Simulation summary

| formula | symmetry | case | functional | remark | WF [eV] | measured |
|---|---|---|---|---|---|---|
| Rh4Ni5 | - | thin film exposing the (100) face, about 8 Å thick ({110} on the underlying cubic axes) | DFT-PBEsol | - | 4.51 | - |
| Ca4AuSnN2(0 1 0) surface | Amm2 | 7.0 Å film | r²SCAN+SOC | - | 2.87 | - |
| Ta2Mo2C3(0 0 1) surface | C2/m | 5.2 Å film | DFT (r2SCAN) | - | 3.98 | - |
| W8Ru(1 1 0) surface | I4/mmm | 13.3 Å film | DFT-PBEsol | - | 5.09 | - |
| ordered InP0.25As0.5Sb0.25(1 0 0) surface | I-42m | 6.1 Å film | MS-B86bl | - | 4.86 | - |
| La2Ni2Ga | Cmmm | (110) surface, 11.3 Å film | rev-vdW-DF2 | - | 2.80 | - |
| titanium ditelluride | P63mc | 2D form, 2 layers | vdW-DF-cx | - | 5.04 | TiTe2 (1T-CdI2 type, P-3m1): work function 5.5 eV ((001) face, very-low-energy electron diffraction) |
| WP4(0 0 1) surface | C2/c | 5.4 Å film | r²SCAN+SOC | - | 5.20 | - |
| Sc2RhZn(1 1 0) surface | Fm-3m | 11.5 Å film | DFT-PBEsol | - | 3.69 | - |
| Rh2Ga2Ge(10-10) surface | P-3m1 | 3.6 Å film | N12 | doubtful | 4.15 | - |
| Co2NiCu(11-20) surface | P3m1 | 3.7 Å film | hybrid DFT (HSE06) | doubtful | 4.17 | - |
| MgNiSi(1 0 0) surface | P4/nmm | 5.8 Å film | DFT-PBEsol | - | 4.42 | - |
| ordered Ta0.5Nb2.5W(1 0 0) surface | I4/mmm | 11.4 Å film | SG4 | - | 4.53 | - |
| Ti2TaGe2(1 0 0) surface | P4/mbm | 10.2 Å film | hybrid DFT (HSE06) | - | 4.18 | - |
| ordered NiGa0.8Al0.2(1 1 0) surface | P4/mmm | 4.1 Å film | DFT-PBEsol | - | 4.86 | - |
| silicon carbide(0 1 0) surface | Amm2 | 15.7 Å film | vdW-DF3-opt2 | - | 4.52 | SiC (phase not stated): work function 3.5 eV (apparent (Richardson) work function, thermionic emission) |